DFT results

* SnO2(0001) surface (No. 152), film 8.5 angstroms in thickness: GGA-PBE calculated energy band gap 1.79 eV; vs experiment: bulk SnO2 (phase not stated): band gap 3.5 eV (before swift heavy ion irradiation)
* CoNiAl2(010) surface (No. 26), film 9.8 angstroms in thickness: GGA-PBEsol calculated energy band gap 0.00 eV
* calcite-type SrCO3: HSE06@PBE calculated energy band gap 6.65 eV
* ordered Na0.75Li0.25Br0.5Cl0.5 (No. 35): GW (G₀W₀@PBE) calculated energy band gap 7.13 eV
* CuPt-ordered GaP0.5As0.5: HSE06@PBE calculated energy band gap 1.01 eV; vs experiment: GaP0.5As0.5 (alloy, F-43m): band gap 2.0 eV (300 K)
* In3AlGa2Se6 (No. 8): HSE06@PBE calculated energy band gap 1.55 eV
* HInO2(100) surface (No. 31), film 10.0 angstroms in thickness: PBE0@PBE calculated energy band gap 4.00 eV; vs experiment: HInO2 (Pmn21): optical gap 3.7 eV (at an unstated temperature, by diffuse reflectance, on a powder)
* HfSiSe(100) surface (No. 129), film 7.2 angstroms in thickness: GGA-PBEsol (remark: doubtful: the gap is so narrow that the bands may be crossed or inverted) calculated energy band gap 0.05 eV
* BaLa2HfO6(001) surface (No. 14), film 13.1 angstroms in thickness: GGA-PBEsol calculated energy band gap 2.78 eV
* Ag3CuSn2(010) surface (No. 71), film 4.2 angstroms in thickness: r²SCAN calculated energy band gap 0.00 eV
* cuprite Cu2O(111) surface, film 7.5 angstroms in thickness: GLLB-SC calculated energy band gap 1.34 eV; vs experiment: bulk Cu2O (Pn-3m): band gap 2.16 eV
* CdMgZnO3 (No. 1): HSE06@PBE calculated energy band gap 2.56 eV
* ordered AlTa0.5Nb0.5Te4, free-standing 2D crystal: r²SCAN calculated energy band gap 0.00 eV
* ordered Mg0.5Zn0.5SiO3 (No. 8): GGA-PBE calculated energy band gap 3.45 eV
* Sb3AsO6 (No. 4): PBE+D3 calculated energy band gap 2.91 eV
* fcc Ti(001) surface, film 6.2 angstroms in thickness: GGA-PBE calculated energy band gap 0.00 eV; vs experiment: bulk Ti (P63/mmc): band gap 0 eV (a metal, no gap)
* ReAg2Cl6 (No. 148), free-standing 2D crystal, layer count 2: DFT-LDA calculated energy band gap 0.39 eV
* Pt2SSe3 (Cm), (010) surface, 7.4 Å film: GGA-PBEsol calculated energy band gap 0.00 eV
* SiGeO4 (C2221): HSE06@PBE calculated energy band gap 6.32 eV
* ordered Mg0.5Cd0.5ZnSiO4 (No. 12): r²SCAN calculated energy band gap 2.96 eV
* baddeleyite-type TaNO: GLLB-SC calculated energy band gap 3.54 eV; vs experiment: band gap 2.5 eV (approximate value)
* SnPb2GeSe2S2 (Pm): GGA-PBEsol calculated energy band gap 0.00 eV
* CuPt-type In0.5Ga0.5As: HSE calculated energy band gap 0.44 eV; vs experiment: In0.5Ga0.5As (alloy, F-43m): band gap 0.81 eV
* HfSnS4 (No. 74): HSE06@PBE calculated energy band gap 1.19 eV
* β-quartz GeO2 (No. 180): HSE calculated energy band gap 5.24 eV; vs experiment: GeO2 (rutile, P42/mnm): band gap 4.68 eV (10 K, optical absorption)
* YScAlN3 (P2/m): r²SCAN0 (remark: doubtful) calculated energy band gap 2.42 eV
* zincospiroffite (Zn2Te3O8), (001)-oriented surface, film 11.5 angstroms in thickness: HSE06@PBE calculated energy band gap 4.81 eV; vs experiment: bulk Zn2Te3O8 (C2/c): band gap 3.75 eV (single crystal, optical absorption)
* ordered Cd0.5Hg0.5S(11-20) surface (No. 156), film 8.3 angstroms in thickness: GGA-PBE calculated energy band gap 1.43 eV
* PbSbO2Br(100) surface (No. 107), film 3.9 angstroms in thickness: HSE06@PBE calculated energy band gap 3.52 eV; vs experiment: bulk PbSbO2Br (alloy, I4/mmm): band gap 2.67 eV (UV/Vis diffuse reflectance)
* BiSbTe3 (No. 10): r²SCAN0 calculated energy band gap 1.27 eV
* ordered MoTe1.5S0.5 (No. 8), free-standing 2D crystal, layer number N = 1: HSE06@PBE calculated energy band gap 1.69 eV
* Hf2Te2H3F (No. 69): GGA-PBEsol calculated energy band gap 0.00 eV